Relaxed structures from a DFT study of La on Al's site in AlSb (F-43m); neutral, La relaxed off the site, like an interstitial beside a vacancy

They can include metastable forms, forms that only their symmetry keeps from distorting, and reference structures, such as a clean host or a free molecule. Many lattices were held, and may come from another functional.

A supercell with the defect (31 Al, 1 La and 32 Sb atoms), relaxed in r2SCAN:
64
Lattice="0 12.3673 0 -12.3673 0 0 0 0 12.3673" pbc="T T T"
Al -6.171 0.013 0.019
Al -9.408 2.954 0.038
Al -3.17 3.208 0.033
Al -12.35 6.192 0.019
Al -9.155 9.191 0.039
Al -3.165 9.195 0.147
Sb -11.09 1.265 1.275
Sb -7.815 4.551 1.522
Sb -4.632 1.564 1.563
Sb -1.529 4.648 1.568
Sb -4.733 7.622 1.571
Sb -10.801 7.73 1.568
Sb -7.71 10.829 1.571
Sb -1.735 10.621 1.915
Al -9.406 0.029 2.962
Al -12.33 2.951 2.958
Al -6.222 3.086 3.086
Al -9.277 6.142 3.09
Al -3.09 6.175 3.116
Al -6.184 9.264 3.114
Al -3.167 0.033 3.206
Al -12.328 9.193 3.213
Sb -10.845 4.549 4.55
Sb -7.813 1.521 4.552
Sb -4.659 4.628 4.63
Sb -7.732 7.702 4.634
Sb -1.53 1.562 4.656
Sb -1.557 7.698 4.699
Sb -10.797 10.83 4.659
Sb -4.664 10.804 4.692
Al -9.28 3.085 6.144
Al -0.001 6.099 6.106
Al -6.263 12.358 6.102
Al -12.348 0.013 6.198
Al -3.097 3.109 6.178
Al -6.174 6.186 6.192
Al -9.25 9.266 6.182
Al -3.063 9.302 6.241
Sb -4.736 1.561 7.628
Sb -10.794 7.623 7.632
Sb -10.804 1.564 7.737
Sb -7.734 4.626 7.707
Sb -1.564 4.693 7.701
Sb -4.624 7.745 7.744
Sb -7.673 10.805 7.704
Sb -1.496 10.86 7.814
Al -9.162 0.032 9.201
Al -3.161 0.143 9.201
Al -12.334 3.209 9.199
Al -12.216 9.194 9.204
Al -6.188 3.105 9.27
Al -9.249 6.174 9.276
Al -3.067 6.24 9.3
Al -6.124 9.303 9.305
Sb -1.734 1.908 10.633
Sb -10.454 10.624 10.636
Sb -7.713 1.562 10.838
Sb -10.799 4.65 10.839
Sb -4.666 4.693 10.801
Sb -7.667 7.699 10.809
Sb -1.502 7.805 10.865
Sb -4.552 10.865 10.868
La -0.751 11.61 11.619
Al -6.26 6.099 12.364

A supercell with the defect (107 Al, 1 La and 108 Sb atoms), relaxed in r2SCAN:
216
Lattice="0 18.5509 0 -18.5509 0 0 0 0 18.5509" pbc="T T T"
Al -6.177 0.019 0.019
Al -15.568 2.983 0.018
Al -9.284 3.09 0
Al -3.201 3.23 0.029
Al -6.239 6.235 0.009
Al -15.461 9.267 0
Al -9.3 9.251 0.003
Al -3.094 9.277 0.003
Al -12.316 12.312 0.009
Al -6.222 12.329 0.001
Al -18.532 12.373 0.019
Al -15.32 15.35 0.029
Al -9.274 15.457 0.003
Al -3.141 15.41 0.15
Sb -17.231 1.32 1.32
Sb -10.834 1.534 1.535
Sb -13.973 4.578 1.51
Sb -7.748 4.643 1.548
Sb -17.017 7.717 1.535
Sb -10.854 7.697 1.534
Sb -13.908 10.803 1.548
Sb -1.545 10.822 1.547
Sb -7.729 17.006 1.547
Sb -4.643 1.566 1.566
Sb -1.549 4.653 1.563
Sb -4.65 7.74 1.551
Sb -7.759 10.792 1.551
Sb -4.709 13.842 1.589
Sb -16.985 13.908 1.566
Sb -10.811 13.901 1.551
Sb -13.898 17.002 1.563
Sb -1.736 16.815 1.948
Al -15.568 0.018 2.983
Al -18.533 2.983 2.983
Al -9.284 0 3.089
Al -12.405 3.071 3.071
Al -6.201 3.106 3.106
Al -15.48 6.146 3.071
Al -9.304 6.171 3.089
Al -3.099 6.196 3.101
Al -12.379 9.247 3.089
Al -6.199 9.269 3.101
Al 0 9.267 3.089
Al -3.094 12.339 3.117
Al -15.445 12.35 3.106
Al -9.282 12.352 3.101
Al -12.355 15.452 3.101
Al -6.212 15.457 3.117
Al -3.201 0.029 3.23
Al -18.522 15.35 3.23
Sb -13.973 1.51 4.578
Sb -7.748 1.548 4.643
Sb -17.041 4.578 4.578
Sb -10.852 4.618 4.618
Sb -4.647 4.648 4.648
Sb -13.933 7.699 4.618
Sb -7.752 7.716 4.631
Sb -1.556 7.739 4.647
Sb -17.003 10.803 4.643
Sb -10.835 10.799 4.631
Sb -13.903 13.904 4.648
Sb -10.812 16.995 4.647
Sb -1.549 1.563 4.653
Sb -4.655 10.806 4.655
Sb -1.555 13.828 4.721
Sb -7.745 13.896 4.655
Sb -16.988 17.002 4.653
Sb -4.723 16.996 4.721
Al -15.48 3.071 6.146
Al -0.008 6.145 6.144
Al -12.406 18.543 6.144
Al -6.239 0.009 6.234
Al -9.304 3.089 6.171
Al -3.099 3.102 6.196
Al -12.385 6.166 6.166
Al -6.204 6.184 6.184
Al -15.462 9.247 6.171
Al -9.287 9.264 6.181
Al -3.101 9.274 6.2
Al -18.542 12.312 6.234
Al -12.367 12.347 6.184
Al -6.192 12.359 6.199
Al -9.277 15.449 6.2
Al -3.106 15.445 6.199
Al -15.449 15.452 6.196
Al -0.016 18.535 6.181
Sb -17.017 1.534 7.717
Sb -10.854 1.533 7.698
Sb -4.65 1.551 7.74
Sb -13.933 4.618 7.699
Sb -7.752 4.631 7.716
Sb -1.556 4.647 7.74
Sb -17.018 7.697 7.698
Sb -10.838 7.713 7.713
Sb -4.659 7.731 7.731
Sb -13.92 10.799 7.716
Sb -7.742 10.809 7.732
Sb -17 13.901 7.74
Sb -10.82 13.892 7.731
Sb -4.647 13.904 7.749
Sb -13.904 16.995 7.74
Sb -1.557 16.993 7.737
Sb -1.56 10.806 7.764
Sb -7.745 16.991 7.764
Al -12.379 3.089 9.246
Al -15.462 6.171 9.246
Al -15.461 0 9.267
Al -9.3 0.004 9.25
Al -3.094 0.004 9.277
Al -6.199 3.102 9.268
Al 0 3.09 9.267
Al -9.287 6.181 9.263
Al -3.101 6.2 9.273
Al -18.547 9.251 9.25
Al -12.37 9.264 9.263
Al -6.187 9.283 9.283
Al -15.449 12.352 9.268
Al -9.267 12.364 9.283
Al -3.091 12.38 9.3
Al -12.35 15.449 9.273
Al -18.547 15.457 9.277
Al -6.17 15.46 9.3
Sb -13.908 1.548 10.804
Sb -1.545 1.547 10.822
Sb -7.759 1.551 10.792
Sb -17.003 4.643 10.804
Sb -10.835 4.631 10.799
Sb -4.655 4.654 10.806
Sb -13.92 7.716 10.799
Sb -7.742 7.732 10.809
Sb -1.56 7.764 10.806
Sb -17 10.792 10.792
Sb -10.819 10.809 10.809
Sb -4.64 10.834 10.835
Sb -13.897 13.896 10.806
Sb -7.717 13.911 10.835
Sb -1.542 13.934 10.846
Sb -17.004 17.006 10.822
Sb -10.787 16.991 10.806
Sb -4.617 17.009 10.846
Al -12.316 0.009 12.312
Al -6.222 0.001 12.329
Al -15.445 3.106 12.35
Al -3.094 3.118 12.339
Al -18.542 6.235 12.312
Al -12.367 6.184 12.347
Al 0.001 12.329 12.329
Al -15.433 15.457 12.339
Al -18.532 0.019 12.373
Al -9.282 3.102 12.351
Al -6.192 6.199 12.359
Al -15.449 9.269 12.351
Al -9.267 9.283 12.364
Al -3.091 9.3 12.38
Al -12.352 12.359 12.359
Al -6.167 12.384 12.384
Al -9.251 15.46 12.38
Al -3.057 15.494 12.423
Sb -4.709 1.588 13.842
Sb -1.555 4.721 13.829
Sb -16.963 13.842 13.842
Sb -13.83 16.996 13.829
Sb -16.985 1.566 13.908
Sb -10.811 1.551 13.901
Sb -13.903 4.648 13.905
Sb -7.745 4.654 13.896
Sb -17 7.74 13.901
Sb -10.82 7.731 13.892
Sb -4.647 7.748 13.904
Sb -13.897 10.806 13.896
Sb -7.717 10.834 13.911
Sb -1.542 10.845 13.934
Sb -10.803 13.904 13.904
Sb -4.615 13.936 13.936
Sb -7.706 17.009 13.934
Sb -1.495 17.056 13.999
Al -15.32 0.029 15.35
Al -3.141 0.15 15.41
Al -18.522 3.23 15.35
Al -9.277 6.2 15.449
Al -3.106 6.199 15.445
Al -12.35 9.274 15.449
Al -18.401 15.41 15.41
Al -12.352 15.445 15.445
Al -9.274 0.004 15.457
Al -12.355 3.102 15.452
Al -6.212 3.118 15.456
Al -15.449 6.196 15.452
Al -18.547 9.277 15.457
Al -6.17 9.3 15.46
Al -15.433 12.339 15.456
Al -9.251 12.38 15.46
Al -3.057 12.423 15.494
Al -6.128 15.494 15.494
Sb -1.736 1.947 16.816
Sb -16.604 16.815 16.816
Sb -7.729 1.547 17.007
Sb -13.898 1.563 17.002
Sb -10.812 4.647 16.996
Sb -16.988 4.653 17.002
Sb -4.723 4.721 16.997
Sb -13.904 7.739 16.996
Sb -1.557 7.737 16.994
Sb -7.745 7.764 16.991
Sb -17.004 10.822 17.007
Sb -10.787 10.806 16.991
Sb -4.617 10.845 17.009
Sb -13.83 13.828 16.997
Sb -7.706 13.934 17.009
Sb -10.814 16.993 16.994
Sb -1.495 13.999 17.056
Sb -4.552 17.056 17.056
La -0.66 17.891 17.891
Al -12.406 6.145 18.542
Al -0.016 6.181 18.534
Al -12.37 18.535 18.534

A supercell with the defect (31 Al, 1 La and 32 Sb atoms), relaxed in HSE06 with r2SCAN's correction to the forces for the k-mesh:
64
Lattice="0 12.3073 0 -12.3073 0 0 0 0 12.3073" pbc="T T T"
Al -6.147 0.011 0.011
Al -9.363 2.943 0.028
Al -3.16 3.189 0.032
Al -12.296 6.158 0.008
Al -9.116 9.145 0.032
Al -3.153 9.153 0.141
Sb -11.034 1.271 1.275
Sb -7.778 4.527 1.511
Sb -10.755 7.687 1.549
Sb -4.617 1.551 1.551
Sb -1.53 4.627 1.555
Sb -4.714 7.59 1.563
Sb -7.679 10.775 1.555
Sb -1.74 10.564 1.906
Al -9.361 0.029 2.945
Al -12.278 2.944 2.944
Al -6.194 3.069 3.069
Al -9.237 6.111 3.068
Al -3.08 6.147 3.098
Al -6.159 9.225 3.097
Al -3.16 0.032 3.189
Al -12.273 9.144 3.188
Sb -7.774 1.508 4.53
Sb -10.795 4.528 4.528
Sb -1.529 1.553 4.628
Sb -4.639 4.605 4.606
Sb -7.7 7.665 4.605
Sb -10.751 10.775 4.627
Sb -1.552 7.66 4.675
Sb -4.644 10.75 4.673
Al -9.235 3.069 6.11
Al -3.082 3.095 6.145
Al -0.001 6.072 6.076
Al -9.209 9.223 6.146
Al -6.231 12.301 6.076
Al -12.294 0.01 6.158
Al -6.148 6.158 6.156
Al -3.048 9.256 6.211
Sb -4.715 1.561 7.594
Sb -10.743 7.59 7.593
Sb -10.754 1.551 7.687
Sb -7.698 4.606 7.665
Sb -1.557 4.67 7.66
Sb -4.603 7.703 7.703
Sb -7.635 10.749 7.662
Sb -1.494 10.811 7.775
Al -9.117 0.033 9.145
Al -12.274 3.188 9.144
Al -3.15 0.144 9.155
Al -6.16 3.097 9.225
Al -9.206 6.145 9.225
Al -12.163 9.153 9.154
Al -3.051 6.209 9.254
Al -6.095 9.255 9.256
Sb -1.732 1.902 10.574
Sb -10.402 10.569 10.57
Sb -7.679 1.554 10.778
Sb -10.751 4.625 10.775
Sb -4.645 4.671 10.751
Sb -7.631 7.659 10.753
Sb -1.497 7.772 10.81
Sb -4.533 10.811 10.811
La -0.728 11.575 11.581
Al -6.231 6.072 12.305

A supercell with the defect (31 Al, 1 La and 32 Sb atoms), relaxed in PBEsol with r2SCAN's correction to the forces for the k-mesh:
64
Lattice="0 12.3379 0 -12.3379 0 0 0 0 12.3379" pbc="T T T"
Al -6.153 0.016 0.016
Al -3.158 3.203 0.042
Al -12.322 6.185 0.016
Al -9.135 9.18 0.042
Al -9.424 2.914 0.056
Al -3.162 9.175 0.184
Sb -11.149 1.189 1.189
Sb -7.816 4.522 1.516
Sb -4.622 1.563 1.563
Sb -1.519 4.641 1.57
Sb -4.748 7.59 1.568
Sb -10.775 7.716 1.563
Sb -7.697 10.819 1.57
Sb -1.693 10.645 1.889
Al -9.424 0.056 2.914
Al -12.282 2.914 2.914
Al -6.209 3.081 3.081
Al -9.256 6.129 3.081
Al -3.086 6.165 3.107
Al -6.173 9.251 3.107
Al -3.158 0.043 3.203
Al -12.295 9.18 3.203
Sb -7.816 1.516 4.523
Sb -10.822 4.522 4.523
Sb -1.519 1.57 4.641
Sb -4.65 4.621 4.622
Sb -7.717 7.688 4.622
Sb -10.768 10.819 4.641
Sb -1.562 7.693 4.683
Sb -4.645 10.776 4.683
Al -9.256 3.081 6.128
Al -0.013 6.07 6.07
Al -6.268 12.325 6.07
Al -12.322 0.016 6.184
Al -3.086 3.107 6.164
Al -6.159 6.179 6.179
Al -9.231 9.251 6.164
Al -3.048 9.29 6.242
Sb -4.748 1.568 7.591
Sb -10.77 7.59 7.591
Sb -10.775 1.563 7.717
Sb -7.717 4.621 7.688
Sb -1.562 4.683 7.693
Sb -4.61 7.728 7.728
Sb -7.655 10.776 7.693
Sb -1.492 10.846 7.819
Al -9.135 0.043 9.179
Al -3.162 0.184 9.175
Al -12.295 3.203 9.179
Al -12.153 9.175 9.175
Al -6.173 3.107 9.251
Al -9.231 6.165 9.251
Al -3.048 6.243 9.29
Al -6.095 9.29 9.29
Sb -1.693 1.889 10.645
Sb -10.449 10.645 10.645
Sb -7.697 1.57 10.819
Sb -10.768 4.641 10.819
Sb -4.645 4.683 10.776
Sb -7.655 7.693 10.776
Sb -1.492 7.818 10.846
Sb -4.519 10.846 10.846
La -0.884 11.454 11.454
Al -6.268 6.07 12.324
